Compound, Space group, Case, Method, Remark, Result, experiment
triclinic C12H14N4O6Hg, #2, -, PBEsol+D3, -, mean electron effective mass 1.79 m_e, -
Hf2ZrSnS8, P1, Cm order, N12, doubtful: it includes the strain energy of another functional's geometry, energy relative to the C2/m order 2.074 meV/atom, -
tetragonal Sc4CPb2, #139, -, r²SCAN, -, bulk modulus 80 GPa, -
alpha-B2O3, -, initialized in the P3121 phase, PBEsol+D3(BJ), -, computed smallest direct gap 6.617 eV, -
B2 RuTi, -, uniaxial strain ε = -1.5% along [111], r²SCAN, -, lattice constant a 3.065 Å; density 8.594 g/cm³; mean distance to the nearest neighbour 2.619 Å; shortest distance from Ru to its first shell of neighbours 2.619 Å; longest distance from Ru to its first shell of neighbours 2.666 Å; mean transverse strain 0.501 %, unstrained RuTi (Pm-3m): a = 3.06 Å
Al6Si5, R-3c, +1% uniaxial strain along [0001], r²SCAN, -, "hole mass (harmonic mean over directions) 0.357 m_e; energy relative to the unstrained cell 0.951 meV/atom; uniaxial stress, positive in tension 1.571 GPa", -
monoclinic Al7P6Sb, #8, uniaxial strain ε = +0.75% along [010], PET-OMat-S (machine-learned potential), -, "energy relative to the unstrained cell 0.362 meV/atom; uniaxial stress, positive in tension 0.721 GPa", -
orthorhombic-I ZrO2, Pbca, +1.5% shear strain between [010] and [001], GGA-PBEsol, -, hole mass (harmonic mean over directions) 1.954 m_e; energy relative to the unstrained cell 0.980 meV/atom; shear stress 1.881 GPa, -
Mg3SiS2F6, P-3m1, -, SevenNet-l3i5+D3(BJ) (machine-learned potential), -, formation energy -2.53 eV/atom, -
Li2MgCl4, Cmmm, -, GGA-PBEsol, -, volume 19.0 Å³/atom, -
Zr8In4Cd3Ga, I4/mmm, -1% uniaxial strain along [001], GGA-PBEsol, -, computed band gap 0.00 eV, -
monoclinic Sc4H11F, #8, -, HSE, -, density of states within about 0.4 eV of the Fermi level 0.024 states/eV per atom, -
rhombohedral BiLaMg2O6, #146, -, MS0, -, mean electron effective mass 0.56 m_e, -
monoclinic PbSn4SiN2, #10, -, WC, -, volume 20.0 Å³/atom, -
rhombohedral Al2Cu3AgIr2, #160, fixed Ni2AgCu3Al2 cell, optB88-vdW, -, density of states within about 0.2 eV of the Fermi level 0.411 states/eV per atom, -
monoclinic Ni2Ag2W, #12, (001) in-plane biaxial strain of -2%, PBEsol+DMFT, -, largest lasting moment of a d shell in the paramagnet 0.041 μB; largest instantaneous moment of a d shell 1.032 μB; mass enhancement of the quasiparticles 1.154, -
rhombohedral BiPbSbB2O7, #146, fixed BaBiSbB2O7 cell, GGA-PBEsol, -, computed band gap 1.94 eV, -
monoclinic ordered BeCl1.5I0.5, #8, -, rMGGAC, doubtful, hole mass (harmonic mean over directions) 6.535 m_e, -
L12 TiPt3, Pm-3m, -1% uniaxial strain along [110], PBEsol+D3(BJ), doubtful, density of states within about 0.2 eV of the Fermi level 0.454 states/eV per atom; mean Fermi velocity 2.545 10⁵ m/s, -
tetragonal FeAs, #109, -, r²SCAN, -, reflectance at 589 nm 53.12 %; refractive index at 589 nm 3.013; refractive index at 193 nm 1.306; extinction coefficient at 193 nm 2.496, -
CsAgS3, C2/c, -1% biaxial strain in the (001) plane, GGA-PBEsol, -, "hole mass (harmonic mean over directions) 1.282 m_e; energy relative to the unstrained cell 0.506 meV/atom; mean in-plane stress, positive in tension -0.268 GPa", -
C4H6N6S3, C2/c, -, r²SCANh, -, computed band gap 2.74 eV, -
tetragonal PdMn2Sc3, #123, -, MACE-MPA-0 (machine-learned potential), -, bulk modulus 68 GPa, -
tetragonal Cd8RhU2, #123, -, GGA-PBEsol, -, formation energy 0.23 eV/atom, -
rock-salt HfC, #225, -, MACE-MPA-0 (machine-learned potential), -, longitudinal speed of sound in a polycrystal 6.678 km/s; transverse speed of sound in a polycrystal 4.036 km/s; elastic Debye temperature 571.3 K, "Debye temperature 461 K (NaCl type, 298 K, diffraction, X-ray Debye-Waller factors)"
Cu2In2SnSb, R3m, -, HSE, -, computed band gap 0.00 eV, -
rhombohedral ZrCaO3, #167, fixed SrZrO3 cell, HSE, -, computed band gap 5.29 eV, -
orthorhombic WV3CN2, #44, (010) in-plane biaxial strain of +2.4%, r²SCAN, -, computed band gap 0.00 eV, -
Cs2MgSi, Cmcm, -, GGA-PBEsol, -, hole mass (harmonic mean over directions) 0.628 m_e, -
AgNiRhCl6, P-31m, on the lattice of KNiRhCl6, rev-vdW-DF2, -, largest spin moment on one atom 1.411 μB, -
orthorhombic Ru2MnY2, #71, -, GGA-PBEsol, -, formation energy -0.15 eV/atom, -
triclinic C16H4Br4N4, #2, -, rVV10, doubtful, mean electron effective mass 3.18 m_e, -